DFT results

crystal, space group, system, functional, remark, computed band gap [eV], lab value
hexagonal Hf₃Si₃N₈, P6̄, constrained to the Ge₃Si₃N₈ lattice, DFT-PBE, -, 1.31, -
Ca5As3H, P63/mcm, +2% biaxial strain in the (0001) plane, B3LYP, -, 1.50, -
trigonal GaIn₂P₂As, P3m1, -, DFT-PBE, -, 0.15, -
monoclinic Ta₃Nb₃Br₁₆, Cm, biaxially strained by -0.5% in the (001) plane, rSCAN, doubtful: the gap is so narrow that the bands may be crossed or inverted, 0.07, -
rhombohedral Fe₂S₃, R3̄c, biaxially strained by -0.8% in the (0001) plane, DFT-PBE, -, 0.00, -
monoclinic HfZrO₄, Pc, -0.8% [001] uniaxial strain, DFT-PBE, -, 3.97, -
monoclinic GeSi₂N₄, P2₁/m, biaxially strained by -0.5% in the (010) plane, HSE06@PBE, -, 5.28, -
rhombohedral ScLa₂InO₆, R3, -, DFT-PBE, -, 3.94, -
Pt3S2Se4, C2/m, -2.4% uniaxial strain along [010], DFT (LDA), -, 0.00, -
monoclinic Cd₄ZnHgTe₆, Pm, +2.25% [010] uniaxial strain, DFT-r2SCAN, -, 0.80, -
monoclinic Zn₂InAl₃O₈, Cm, "uniaxial ε_[100] = +2%, ε_⊥ = 0", HSE06@PBE, -, 3.79, -
hexagonal SrScCu₁₀, P6/mmm, -1.5% [0001] uniaxial strain, DFT-PBE, -, 0.00, -
Co3Ni4Ge4, P3m1, -0.5% biaxial strain in the (11-20) plane, DFT-PBEsol, -, 0.00, -
tetragonal PbSiGe₂, P4̄m2, biaxially strained by +0.5% in the (001) plane, rSCAN, -, 0.00, -
LaYO3, P3m1, -, GW (G0W0@PBE), -, 5.47, -
tetragonal Sr₂TiZrO₆, P4/mmm, at p = 2 GPa, DFT-PBE, -, 2.44, -
hexagonal MoSSe, P6₃mc, -, GW (G0W0@PBE), doubtful, 0.98, "MoSSe (P3m1): optical gap 1.68 eV (film, 1 layer, photoluminescence)"
rhombohedral Ga₂S₃, R3̄c, constrained to the Al₂S₃ lattice, DFT-PBE, -, 0.84, "unstrained Ga2S3 (monoclinic, Cc): band gap 3.05 eV (single crystal, 300 K, thermoreflectance)"
Ru2Co2Cu3Al7, P4mm, at 12 GPa, DFT (LDA), -, 0.00, -
YGaN2, R-3m, -, DFT-PBEsol, -, 1.44, -
CsKCdSe2, P-4m2, on the lattice of CsKMgSe2, DFT-PBEsol, -, 0.95, -
orthorhombic HfZr₅Ti₄Si₆, Amm2, -, DFT-r2SCAN, -, 0.00, -
tetragonal Zn₂SSe, P4/mmm, -, rSCAN, -, 0.00, -
chalcopyrite CuGaSe₂, -, "(001) plane strained biaxially by +2.4%, remaining dimensions unchanged", DFT-PBEsol, -, 0.00, "unstrained CuGaSe2 (chalcopyrite, I-42d): band gap 1.7 eV"
monoclinic CdZnW₂O₈, P2, -, HSE06@PBE, -, 4.70, -
tetragonal WO₃, P4̄2₁m, -, HSE06@PBE, -, 2.77, WO3 (P21/c): band gap 2.8 eV (n-type)
cubic perovskite CsCdF₃, -, -, HSE03, -, 5.10, -
tetragonal CoNi, P4/mmm, biaxially strained by +1.5% in the (001) plane, WC, -, 0.00, -
B4NP2As, Amm2, at 8 GPa, DFT-PBEsol, -, 0.00, -
HfZrW3Ti3Si8, Pmm2, +1.2% biaxial strain in the (001) plane, DFT-PBE, -, 0.00, -
trigonal InGaSb₂, P3m1, shear strain of +3% between the [112̄0] and [11̄00] directions, DFT (LDA), -, 0.00, "unstrained Ga0.5In0.5Sb (alloy, F-43m): band gap 0.34 eV"
Ge₂CO₂, -, "2D form, both in-plane lattice constants changed by +3%", PBE0@PBE, -, 3.74, -